First-principles data

AlBr3 [P21/c] | rVV10 | volume: 32.0 Å³ per atom [expt.: volume = 33.86 Å³/atom (diffraction)]
Cu2CsI3 [Cmcm] | revPBE+D3 | volume: 33.4 Å³ per atom [expt.: volume = 35.30 Å³/atom (diffraction)]
Ag2KSbS4 [I-42m] | r2SCAN | volume: 25.4 Å³ per atom [expt.: volume = 25.01 Å³/atom (diffraction)]
buetschliite (K2CaC2O6) | revPBE | volume: 15.4 Å³ per atom [expt.: volume = 13.80 Å³/atom (diffraction)]
rock-salt EuS [Fm-3m] | optB88-vdW | volume: 24.8 Å³ per atom [expt.: volume = 26.58 Å³/atom (diffraction)]
monoclinic hafnium oxide | r²SCAN+D4 | volume: 11.5 Å³ per atom [expt.: volume = 11.53 Å³/atom (diffraction)]
BeAl2O4 [Pnma] | r²SCANh | volume: 8.1 Å³ per atom [expt.: volume = 8.14 Å³/atom (diffraction)]
Cu3Ba2NaS5 [C2/m] | r²SCANh | volume: 21.4 Å³ per atom [expt.: volume = 21.35 Å³/atom (293 K, diffraction)]
hauerite (MnS2) [Pa-3] | revTPSS | volume: 17.9 Å³ per atom [expt.: volume = 18.76 Å³/atom (diffraction)]
RhCeAs [Pnma] | RPBE | volume: 20.8 Å³ per atom [expt.: volume = 19.92 Å³/atom (diffraction)]
orthorhombic lead chloride | PET-MAD (a learned potential that was trained on r²SCAN), at its own relaxed structure and not DFT's | volume: 26.9 Å³ per atom [expt.: volume = 25.91 Å³/atom (diffraction)]
InTlP2Se6 [P-1] | LDA | volume: 24.7 Å³ per atom [expt.: volume = 26.06 Å³/atom (175 K, diffraction)]